Calculated properties

## CNb (110) surface [F-43m], 10.3 Å thick film
revPBE results
N(E) within ~0.2 eV of E_F: 0.463 states/eV per atom

## Bi2MnTe4, Ge-for-Mn substitution in a sheet, sublattice concentration 1/4
LDA results
remark: doubtful: it includes the strain energy of another functional's geometry
energy of substitution: -0.89 eV

## Heusler LiAg2Sn [Fm-3m]
PBEsol results
N(E) within ~0.2 eV of E_F: 0.228 states/eV per atom
avg. Fermi velocity v_F: 12.15 10⁵ m/s

## Al3Ni2Ru [P-3m1]
PBE results
N(E) within ~0.4 eV of E_F: 0.514 states/eV per atom
ω_max(Γ) of the simulation cell: 352.6 cm^-1
direction-averaged ω_p: 4.991 eV
bare in-plane plasma frequency ω_p,ab: 4.977 eV
intraband plasma frequency ω_p (E ∥ c): 5.020 eV
orientation-averaged ρλ product: 10.80 10⁻¹⁶ Ω m²

## Ag2Li (001) surface [P2/m], 13.5 Å thick film
PBE results
remark: doubtful: it includes the strain energy of another functional's geometry
γ_surf: 0.59 J m⁻²

## hexagonal NbSi2
r2SCAN results
cell volume per atom: 14.5 Å³ per atom
experimental value: volume = 14.60 Å³/atom (diffraction)

## H2KO3PTe [Cm], As-for-P substitution, sublattice concentration 1/4
r2SCAN results
lattice constant a: 6.737 Å
unit cell dimension b: 6.483 Å
c lattice constant: 6.457 Å
average bond length at the dopant site (3 nearest neighbors): 1.737 Å
relative change in mean atomic volume: 1.288 %

## MnTe (11-20) surface [P63/mmc], 4.1 Å thick film
PBEsol results
remark: not the ground state
N(E) within ~0.4 eV of E_F: 0.893 states/eV per atom
spin polarization P close to the Fermi level: 15.80 %
maximum atom-resolved spin moment: 3.855 μ_B

## WRuSi [P31m]
rev-vdW-DF2 results
remark: doubtful: the average over energy may be far from the value at the Fermi level itself, and can even change the other way
N(E) within ~0.4 eV of E_F: 0.864 states/eV per atom

## AlCo2Cu2 (001) surface [I4/mmm], 7.3 Å thick film
PBEsol results
electron work function: 4.41 eV

## AgIr3 [Pm-3m]
LDA results
remark: doubtful: it includes the strain energy of another functional's geometry
mixing enthalpy (reference states: Ir and Ag, both in space group Fm-3m): 473.7 meV/atom

## FeO [P42/mmc], (101) surface, 9.7 Å film
PBEsol results
remark: not the ground state
computed electronic band gap: 0.00 eV